Computed values

crystal	space group	system	functional	remark	result	experimental value
orthorhombic ordered Mg0.5Zn0.5O	#31	-	SCAN	-	calculated lowest direct band-gap energy E_dir 2.323 eV	Mg0.5Zn0.5O (alloy, P63mc): band gap 4.5 eV (film)
tetragonal Al2NiRh	#123	biaxial ε_∥ = -2.4%, (001) plane	GGA-PBE	-	calculated band gap 0.00 eV	-
monoclinic CHfNZr	#10	P2/m site ordering, fraction of unlike pairs = 67%	GGA-PBEsol	-	cell volume per atom 12.0 Å3/atom	-
cubic AlCuPtRh	#216	-	WC	-	DOS near E_F (about ±0.2 eV) 0.700 states/eV per atom; ⟨v_F⟩ 3.964 10⁵ m/s	-
rhombohedral AlN5Sc2Y2	#160	-	MACE-MPA-0 (machine-learned potential)	-	cell volume per atom 12.2 Å3/atom	-
monoclinic Se4TaW	#12	+3% uniaxial deformation along [001]	PBE+D3(BJ)	-	cell volume per atom 20.9 Å3/atom	-
trigonal Al2GaN3	#156	-	GLLB-SC	-	reciprocal of the direction-averaged inverse hole effective mass 0.753 m₀	-
rhombohedral Co4NiSi10	#166	-	SevenNet-0 (machine-learned potential)	-	cell volume per atom 12.9 Å3/atom	-
tetragonal rubidium niobate (RbNbO3)	#99	at the lattice parameters of KNbO3	GGA-PBEsol	-	mean nearest-neighbour (NN) spacing 2.100 Å; Rb-site bond length averaged over the 12 nearest neighbours 2.830 Å	-
tetragonal H4Li2Pd	#139	-	PET-OMAD-S (machine-learned potential)	without LO-TO splitting	ω_max(Γ) 1898 cm⁻¹	-
rhombohedral C3NZr4	#166	biaxial ε_∥ = -2.25%, (0001) plane	vdW-DF2	-	DOS near E_F (about ±0.2 eV) 0.185 states/eV per atom; total energy per atom referenced to zero strain 20.36 meV/atom; average in-plane stress (tensile positive) -10.95 GPa	-
ZrS2	-	sheet, -0.75% uniaxial strain along a shortest lattice vector	PBE0@PBE	-	ionization potential (IP) 7.31 eV	-
cubic ordered NaTa0.5Nb0.5O3	#225	-	revTPSS	-	m_e* 0.40 m₀	-
tetragonal GaPbPt6	#123	biaxial ε_∥ = +1%, (100) plane	PET-OMat-S (machine-learned potential)	-	cell volume per atom 16.6 Å3/atom	-
BaCu3O4	Cmmm	+3% biaxial strain in the (001) plane	LDA	-	cell volume per atom 14.5 Å3/atom	unstrained BaCu3O4 (Cmmm): volume 14.97 Å³/atom (diffraction)
orthorhombic Ba2O6RuZr	#65	at the lattice parameters of Ba2TiRuO6	GGA-PBE	doubtful	magnetic moment per atom 0.10 μB per atom	-